Simulation summary

r2SCAN gives Ca₂Pd₂In (C2/c) a V/N of 22.9 Å³ per atom.

PBEsol gives RaBa₃Ta₂O₉ (P3) a D_calc of 7.67 g/cm³.

r²SCAN+rVV10 gives cobalt ludwigite (Co₃O₂(BO₃)) a ΔEf of -1.64 eV atom⁻¹.

r²SCAN+U predicts that Rb3Mn2Cl8 (Amm2) has a ΔEf of -1.81 eV atom⁻¹.

r2SCAN predicts that MgCdC (F-43m) has a D_calc of 5.60 g/cm³, a cohesive energy of 2.88 eV atom⁻¹ and a DOS at the Fermi level of 0.003 per eV per atom.

r2SCAN predicts that BaSn₂S₄ (C2) has a ΔEf of -1.04 eV atom⁻¹.

r²SCAN+U predicts that CrNbO₄ (Cmmm) has an incompressibility of 231 GPa. Experimentally, CrNbO4 (alloy, P42/mnm) has a bulk modulus of 180 GPa.

a learned potential, harmonic, on a structure that the potential relaxed and DFT didn't gives SrCr₄O₆ (P2₁/m) a MLIP-predicted lowest ω_opt(Γ) (< 0 if imaginary) of 43 cm⁻¹, a ML-potential frequency of the top Gamma-point phonon excluding the LO shift of 706 cm⁻¹, a minimum phonon frequency over cell-doubling q-points with a machine-learned interatomic potential (negative values denote imaginary frequencies) of 22 cm⁻¹, a largest imaginary phonon frequency from a machine-learning potential (given as negative, 0 if none) of 0 cm⁻¹, a highest phonon wavenumber calculated with a machine-learning force field of 706 cm⁻¹ and a MLIP-predicted mean phonon wavenumber of 377 cm⁻¹.